DFT results

a MoTaW2(331) slab [Fm-3m] was studied in DFT-r2SCAN, where its surface energy γ equals 3.50 J m⁻².
Fe4Ni5S4 [I4/m] was studied in DFT-r2SCAN, where its magnetic moment per atom equals 0.00 μB per atom.
delafossite AgAlO2 [R-3m] was studied in DFT-HSE06, where its calculated band-gap energy equals 2.83 eV. In experiments on AgAlO2 (R-3m), the band gap is 3.2 eV (3-layer polytype, powder, diffuse reflectance).
GeHgLi2Te4 [I-42m] was studied in r2SCAN+rVV10, where its calculated min. direct gap equals 0.81 eV.
Al3O6Ru [R32] was studied in DFT-r2SCAN, where its atomic volume equals 9.0 Å^3/atom.
Within a learned potential, on slabs that it relaxed and DFT didn't, CoHgTiV [P4/nmm] is found to have an area-weighted surface energy of the Wulff shape (MLIP-relaxed slabs, no DFT relaxation) of 1.63 J m⁻², a Wulff area fraction of the main facet family from slabs relaxed with a machine-learning potential but not with DFT of 41 %, a flatness of the equilibrium crystal shape from slabs relaxed with a machine-learning potential rather than DFT of 1.66, an equilibrium morphology elongation (slabs optimised with an ML potential, not with DFT) of 1 and a sphericity of the equilibrium crystal shape from slabs relaxed with a machine-learning potential rather than DFT of 0.89.
FNaO6Sr6 [R-3] was studied in DFT-HSE06, where its calculated min. direct gap equals 5.16 eV and its calculated E_g (with SOC) equals 5.13 eV.
Within DFT-r2SCAN, CsN2V [Fd-3m] is found to have an atomic volume of 18.0 Å^3/atom.